First-principles data

formula & symmetry & case & theory & result & experiment \\
\hline
α-Mg3N2 & - & lead at the magnesium position (PbMg), 1 in every 24 substituted & DFT-HSE06 & a 10.01 Å; average nearest-neighbor distance at the 4-coordinate dopant site 2.396 Å; relative change in mean atomic volume 2.860 % & - \\
BeZnSe2 & Pmc21, No. 26 & - & DFT-HSE06 & a 3.806 Å; b-axis length 6.660 Å; lattice parameter c 6.296 Å & - \\
CdZn3S3Se & Pmm2 & Te substituting for Se, 1 in 4 & DFT-r2SCAN & a 3.952 Å; b-axis length 3.954 Å; lattice parameter c 11.28 Å; average nearest-neighbor distance at the 4-coordinate dopant site 2.576 Å; relative change in mean atomic volume 1.566 % & - \\
NbOBr3 & P-421m, No. 113 & chlorine at the bromine position (ClBr) (1-fold site), 1 in every 24 substituted & HSE06+D3 & a 11.85 Å; lattice parameter c 3.909 Å; avg. dopant–NN distance 2.272 Å; relative change in mean atomic volume -0.304 % & - \\
Ag2CuSn & Pmmn & In substituting for Sn, 25% In & DFT-r2SCAN & a 4.644 Å; b-axis length 5.748 Å; lattice parameter c 5.160 Å; average nearest-neighbor distance at the 12-coordinate dopant site 2.904 Å; relative change in mean atomic volume -0.551 % & - \\
LaPd4Ga & Cmmm, No. 65 & indium at the gallium position (InGa), 1 in every 6 substituted & DFT-r2SCAN & a 5.607 Å; b-axis length 8.799 Å; lattice parameter c 4.465 Å; average nearest-neighbor distance at the 8-coordinate dopant site 2.700 Å; relative change in mean atomic volume 1.169 % & - \\
Ba3Cr2O8 & R-3m, No. 166 & - & DFT-r2SCAN & a 5.743 Å; lattice parameter c 21.38 Å & a = 5.745, c = 21.388 Å (296 K, diffraction) \\
Ta3Sn & Pm-3n, No. 223 & beryllium at the tin position (BeSn), dopant: Be, 25% & DFT-r2SCAN & a 5.253 Å; average nearest-neighbor distance at the 12-coordinate dopant site 2.803 Å; relative change in mean atomic volume -2.371 % & - \\
HfZr2PtAu2Al3 & Amm2 & Ni substituting for Au, 1 in 8 & DFT-r2SCAN & a 4.087 Å; b-axis length 11.64 Å; lattice parameter c 6.774 Å; average nearest-neighbor distance at the 9-coordinate dopant site 2.697 Å; relative change in mean atomic volume -1.159 % & - \\
Ru2CoNi2Al3 & R3m, No. 160 & - & DFT-r2SCAN & a 4.122 Å; lattice parameter c 20.21 Å; ρ_calc 7.694 g/cm^3; ⟨d_NN⟩ 2.515 Å; minimum nearest-neighbour distance 2.498 Å & - \\
Rh2Cu2Zn3 & R-3m, No. 166 & ruthenium at the rhodium position (RuRh), dopant: Ru, 12.5% & DFT-r2SCAN & a 4.153 Å; lattice parameter c 18.14 Å; average nearest-neighbor distance at the 14-coordinate dopant site 2.737 Å; relative change in mean atomic volume 0.080 % & - \\
Sr2InSbO6 & P21/c & - & DFT-r2SCAN & a 5.737 Å; b-axis length 5.753 Å; lattice parameter c 9.930 Å & - \\
WRh3 & P63/mmc, No. 194 & tin at the tungsten position (SnW), dopant: Sn, 16.7% & DFT-r2SCAN & a 5.475 Å; lattice parameter c 4.375 Å; average nearest-neighbor distance at the 12-coordinate dopant site 2.764 Å; relative change in mean atomic volume 1.108 % & - \\
In5GaP5Sb & Pmm2 & - & DFT-r2SCAN & a 4.192 Å; b-axis length 4.196 Å; lattice parameter c 17.86 Å & - \\
Sc3Sb2Te & P63/mmc, No. 194 & chlorine at the tellurium position (ClTe), 1 in every 6 substituted & DFT-r2SCAN & a 4.159 Å; lattice parameter c 20.34 Å; average nearest-neighbor distance at the 6-coordinate dopant site 3.057 Å; relative change in mean atomic volume -0.548 % & - \\
D019 WCo3 & P63/mmc, No. 194 & lithium at the cobalt position (LiCo), 1 in every 18 substituted & DFT-r2SCAN & a 5.062 Å; lattice parameter c 4.092 Å; average nearest-neighbor distance at the 12-coordinate dopant site 2.534 Å; relative change in mean atomic volume -0.304 % & - \\